Task: estimate the HSEsol result for HfGeO4 in P-421m.
Answer: theoretical direct band gap 4.193 eV

Q: What does B3LYP give for Ba₃GeS₄ in Pm3̄m, No. 221 (lattice parameters set to Ba₃SnS₄ values)?
A: The theoretical direct band gap is 2.361 eV.

Task: estimate the rev-vdW-DF2 result for InB₇N₈ in Amm2, No. 38.
Answer: theoretical direct band gap 0.926 eV

Task: estimate the PBE+D3(BJ) result for InGaAlP3 in Cm (+0.5% uniaxial strain along [010]).
Answer: theoretical direct band gap 1.696 eV

Task: estimate the PBE0 result for Pb₂HfTiO₆ in P4/mmm, No. 123 (P = 10 GPa).
Answer: theoretical direct band gap 3.505 eV

As measured, LaScO3 (Pnma) at ambient pressure has a band gap of 6.0 eV (onset of optical conductivity).
Q: What does GW (G0W0 from PBE) give for lanthanum scandate (LaScO₃) in P3m1, No. 156 (P = 2 GPa)?
A: The theoretical direct band gap is 5.630 eV.

Task: estimate the HSE06 result for Cd₂STe in Cm, No. 8.
Answer: theoretical direct band gap 1.019 eV

Task: estimate the PBE result for CsAu₃O₂ in P3̄m1, No. 164 (lattice parameters set to CsAg₃O₂ values).
Answer: theoretical direct band gap 1.421 eV

Task: estimate the mBJ result for GeHf₅N₈ in Pm, No. 6.
Answer: theoretical direct band gap 2.335 eV

Q: What does GW (G0W0 from LDA) give for GeZrO₄ in Cmmm, No. 65?
A: The theoretical direct band gap is 3.129 eV.

Q: What does HSE06@PBE give for InAl5N6 in P3m1 (-2.4% biaxial strain in the (0001) plane, other dimensions held)?
A: The theoretical direct band gap is 2.680 eV.

Task: estimate the LDA result for Pb₃ZrHf₂O₉ in P4/mmm, No. 123.
Answer: theoretical direct band gap 2.365 eV

Q: What does PBE give for a sheet of GaSe?
A: The theoretical direct band gap is 1.924 eV.

Task: estimate the PBE+D3 result for Mg2HgZnSe4 in Cm.
Answer: theoretical direct band gap 1.083 eV

Q: What does HSE06@PBE give for In₂Al₂PAs₃ in Cm, No. 8 (ε_[010] = -0.8%, uniaxial)?
A: The theoretical direct band gap is 1.560 eV.

Task: estimate the HSE06@PBE result for Al₂AsSb in R3m, No. 160 (under +4.5% shear between [11̄00] and [0001]).
Answer: theoretical direct band gap 1.164 eV

Q: What does HSE06@PBE give for InGaAl₂P₄ in Pmm2, No. 25?
A: The theoretical direct band gap is 2.321 eV.

Experiment gives ZrTiO4 (alloy, Pbcn) a band gap of 3.65 eV (diffuse reflectance at room temperature).
Q: What does GW (G0W0 from PBE) give for zirconium titanate (ZrTiO₄) in P4̄m2, No. 115?
A: The theoretical direct band gap is 3.939 eV.

Task: estimate the rev-vdW-DF2 result for Sn2AsBr in Pmn21 (+2% biaxial strain in the (010) plane).
Answer: theoretical direct band gap 0.770 eV

As measured, unstrained AlF3 (R-3c) has a band gap of 11.0 eV (approximate value).
Task: estimate the PBEsol result for aluminium fluoride (AlF₃) in Pm3̄m, No. 221 (under biaxial strain of -2% in the (001) plane).
Answer: theoretical direct band gap 8.710 eV

Q: What does GLLB-SC give for CdPbSSe in P3m1, No. 156?
A: The theoretical direct band gap is 2.304 eV.

Q: What does PBE0@PBE give for HfWO5 in Pmn21 (+1% biaxial strain in the (010) plane, other dimensions held)?
A: The theoretical direct band gap is 3.087 eV.

Task: estimate the HSE06@PBE result for WMoSeTe3 in P3m1 (-2.25% biaxial strain in the (0001) plane).
Answer: theoretical direct band gap 1.493 eV

Q: What does LDA give for CsLuS2 in R-3m?
A: The theoretical direct band gap is 2.534 eV.